DFT results

Task: estimate the PBE result for NaH (P63/mmc).
Answer: bulk modulus 19 GPa
Measurements on NaH (Fm-3m) find a bulk modulus of 19.4 GPa (powder, high-pressure X-ray diffraction).

Q: What does r2SCAN+rVV10 give for Au1 Cs3 Ge4 (Pmmn)?
A: The bulk modulus is 21 GPa.

Q: What does r²SCAN give for Na2 Se3 Si1 (Cmc2₁)?
A: The bulk modulus is 26 GPa.

Task: estimate the PBE result for B2 Na1 (P6/mmm).
Answer: bulk modulus 91 GPa

Task: estimate the r²SCAN result for As3 Gd2 K1 Li2 (P-6m2).
Answer: bulk modulus 43 GPa

Q: What does r²SCAN give for Cd1 O6 Te1 Ti1 (P6₃22)?
A: The bulk modulus is 129 GPa.

Q: What does r²SCAN give for Ge1 Pb1 Te1 Zr1 (P4/nmm)?
A: The bulk modulus is 30 GPa.

Q: What does r²SCAN give for Ca2OsH6 (Fm-3m)?
A: The bulk modulus is 63 GPa.

Q: What does r2SCAN+rVV10 give for K2Ti5O8N2 (C2/m)?
A: The bulk modulus is 113 GPa.

Task: estimate the r²SCAN result for Bi1 La1 Rh1 (F-43m).
Answer: bulk modulus 86 GPa

Q: What does r2SCAN+U give for elpasolite Cs₂KVF₆?
A: The bulk modulus is 40 GPa.

Q: What does r²SCAN give for C2 Ca1 Cu1 O6 (P2₁/c)?
A: The bulk modulus is 91 GPa.

Task: estimate the PBE result for F1 Lu1 S1 (P-3m1).
Answer: bulk modulus 82 GPa

Q: What does r²SCAN give for Lu1 P2 Sm1 (R-3m)?
A: The bulk modulus is 90 GPa.

Q: What does PBE give for Cr1 H2 (Fm-3m) (no spin)?
A: The bulk modulus is 196 GPa.

Q: What does r²SCAN give for Lu3 N4 Y1 (P4/mmm)?
A: The bulk modulus is 181 GPa.

Task: estimate the r²SCAN result for B2 Mg1 O4 (Pc).
Answer: bulk modulus 168 GPa

Task: estimate the r²SCAN result for Zr3Tl (Pm-3n).
Answer: bulk modulus 103 GPa

Q: What does r2SCAN+rVV10 give for Al1 F5 Pd1 (Imma) (no spin)?
A: The bulk modulus is 43 GPa.

Q: What does r²SCAN give for La1 Na1 Se2 (R-3m)?
A: The bulk modulus is 36 GPa.

Q: What does r²SCAN give for Cu1 Sn1 Y1 (P3m1)?
A: The bulk modulus is 81 GPa.

Task: estimate the r²SCAN result for Cd1 F6 Rb1 Sc1 (F-43m).
Answer: bulk modulus 75 GPa

Task: estimate the r²SCAN result for As2 Ir2 K1 (I4/mmm).
Answer: bulk modulus 62 GPa

Q: What does r2SCAN+rVV10 give for Hg3Au2S4 (P-42c)?
A: The bulk modulus is 41 GPa.

Task: estimate the PBE result for spinel MgV₂O₄.
Answer: bulk modulus 170 GPa

Task: estimate the r²SCAN result for Ag1 Mg1 Sc1 (P-62m).
Answer: bulk modulus 69 GPa

Q: What does r²SCAN give for ThCr2Si2-type BaPd₂As₂ (I4/mmm)?
A: The bulk modulus is 72 GPa.

Task: estimate the PBE result for C1 Ni3 Zn1 (Pm-3m).
Answer: bulk modulus 196 GPa

Task: estimate the r²SCAN result for CaCu2S2 (P-3m1).
Answer: bulk modulus 83 GPa

Q: What does r²SCAN give for Gd3RhIr2Sn3 (P-62m)?
A: The bulk modulus is 122 GPa.

Task: estimate the r²SCAN result for Fe1 Gd1 Ni5 Si4 (Amm2).
Answer: bulk modulus 172 GPa

Q: What does r2SCAN+rVV10 give for Nb1 O4 Rb1 Tl2 (Imm2)?
A: The bulk modulus is 25 GPa.